First-principles data

When a (11-20)-oriented Ga3AsSb2 surface [P3m1, #156] (thickness t = 4.3 Å) is calculated with r2SCAN+D4, the VBM depth below vacuum is 5.19 eV. When a (11-20)-oriented wurtzite cuprous chloride surface [P63mc, #186] (thickness t = 7.4 Å) is calculated with PBE, the VBM depth below vacuum is 5.29 eV. We ran r2SCAN on a (11-20)-oriented Ga2Al3As5 surface [Cm, #8] (thickness t = 8.0 Å) and found that its VBM depth below vacuum is 5.48 eV. We ran MACE-MPA-0 (machine-learned potential) on NbNO [I41md, #109] and found that its mean atomic volume is 13.5 Å^3/atom. When NbNO (P21/c) is measured, the volume is 10.65 Å³/atom (diffraction). When the neutral boron vacancy (V_B) in YB6 (yttrium hexaboride) [Pm-3m, #221] (Y-rich environment, 28 atoms per supercell) is calculated with r2SCAN, the E_form is 2.39 eV. We ran PBE0 on a nitrogen atom occupying an oxygen lattice site (N_O) (site 1 of 3) in GeTi3O8 [C222, #21] (x_N = 12.5%) (remark: doubtful) and found that its theoretical maximum gap around the Fermi energy is 2.385 eV and its theoretical electronic gap between occupied and empty levels is 2.385 eV. We ran PBEsol on a sulfur atom occupying a nitrogen lattice site (S_N) in rocksalt hafnium mononitride [Fm-3m, #225] (1 of 16 replaced) and found that its density of states within about 0.4 eV of the Fermi energy is 0.296 states/eV per atom. We ran optB88-vdW on a (100)-oriented WMoSi4 surface [C2/m, #12] (thickness t = 15.6 Å) and found that its work function Φ is 4.62 eV. When a (11-20)-oriented delafossite silver indium oxide surface [R-3m, #166] (thickness t = 4.9 Å) is calculated with HSEsol, the theoretical band gap is 1.79 eV. When bulk AgInO2 (α, delafossite, R-3m) is measured, the band gap is 1.9 eV. When the (001) surface of GaBi (gallium bismide) [P4/nmm, #129] (thickness t = 9.4 Å) is calculated with LDA (remark: doubtful: it includes the strain energy of another functional's geometry), the surface energy per unit area is 0.35 J/m^2. We ran PBE on the (11-20) surface of Cd5SeTe4 [R3m] (6.9 Å film) and found that its ⟨dNN⟩ is 2.762 angstrom, its film thickness (nucleus to nucleus) is 5.079 angstrom and its minimum nearest-neighbour distance is 2.616 angstrom. When the (001) surface of orthorhombic BaI2 [Pnma] (10.6 Å film) is calculated with r2SCAN, the electron affinity is 2.51 eV. We ran HSE06 on a sheet of TaIrTe4 and found that its theoretical electronic gap between occupied and empty levels is 0.161 eV. When a phosphorus atom occupying a selenium lattice site (P_Se) (site 5 of 5) in Pt3SSe5 [Cm, #8] (1 of 15 replaced) is calculated with LDA, the density of states within about 0.4 eV of the Fermi energy is 0.252 states/eV per atom. When In3AsSb2 [P3m1] is calculated with PBEsol, the mean atomic volume is 32.5 Å^3/atom. We ran WC on Na2TaNbO6 [R-3, #148] (remark: doubtful: it includes the strain energy of another functional's geometry) and found that its heat of formation is -2.72 eV per atom. We ran PBE0@PBE on the (11-20) surface of LiInO2 (lithium indate) [R-3m, #166] (thickness t = 4.8 Å) and found that its VBM depth below vacuum is 6.72 eV. We ran PBE on Ta2NbGe6 [C222] and found that its a is 5.004 angstrom, its b is 8.666 angstrom, its c-axis lattice parameter is 6.806 angstrom, its ρ is 10.02 g/cc, its ⟨dNN⟩ is 2.683 angstrom and its minimum nearest-neighbour distance is 2.678 angstrom. We ran PET-OMat-S (machine-learned potential) on a (10-10)-oriented NiAs-type nickel bismuthide surface (thickness t = 7.1 Å) and found that its surface energy per unit area is 0.74 J/m^2. When a (010)-oriented Al2AsSb surface [Cm, #8] (thickness t = 5.3 Å) is calculated with LDA (remark: doubtful: it includes the strain energy of another functional's geometry), the surface energy per unit area is 0.47 J/m^2. When a sheet of ZrTe2 [P-3m1] (3 layers) is calculated with LDA, the cleavage energy is 0.32 J/m^2. When a neutral nickel antisite on the manganese site (Ni_Mn) in Cu3Au-type MnNi3 (Ni-rich environment, 32 atoms per supercell) is calculated with PBE, the E_form is 0.27 eV. We ran PBEsol on SrPbHfTiO6 [I-4] and found that its ρ is 8.052 g/cc, its ⟨dNN⟩ is 2.104 angstrom, its a is 5.619 angstrom, its c-axis lattice parameter is 8.062 angstrom, its mean interatomic distance between strontium and its 12 nearest neighbouring atoms is 2.829 angstrom and its mean interatomic distance between lead and its 12 nearest neighbouring atoms is 2.830 angstrom. We ran PBE on Fe3C (triiron carbide) [R-3c, #167] and found that its net magnetic moment μ is 1.31 μB per atom. As measured, Fe3C (cementite, Pnma) has a saturation moment per atom of 1.2 μB (291 K, average per Fe atom at 18 C). We ran PBEsol on MoSi2C3 [P3m1, #156] and found that its density of states within about 0.4 eV of the Fermi energy is 0.306 states/eV per atom. We ran PBE on a (11-20)-oriented GaAlO3 surface [R3c, #161] (thickness t = 4.9 Å) and found that its electron affinity is 4.88 eV. We ran MEAM (force field) on a (110)-oriented CoNiAl2 surface [P4/mmm, #123] (thickness t = 8.2 Å) and found that its surface energy per unit area is 1.50 J/m^2. We ran PBE on a (001)-oriented RuNi2Si6 surface [Immm, #71] (thickness t = 11.7 Å) and found that its work function Φ is 4.92 eV. When an antimony atom occupying a cadmium lattice site (Sb_Cd) in CdZn3SO3 [Pm, #6] (+1.5% biaxial strain in the (001) plane (indexed on the ordered cell), 1 in 4) is calculated with PBE (remark: doubtful: it includes the strain energy of another functional's geometry), the substitution energy is 0.99 eV. We ran PET-OMat-S (machine-learned potential) on a (100)-oriented PtPdSi2 surface [Pmn21, #31] (thickness t = 3.6 Å) and found that its surface energy per unit area is 1.09 J/m^2. We ran LDA on the (010) surface of AuCuSn2 [Imm2] (10.7 Å film) and found that its work function Φ is 4.51 eV. When AlCu [P63/mmc, #194] is calculated with PBEsol, the density of states within about 0.4 eV of the Fermi energy is 0.229 states/eV per atom.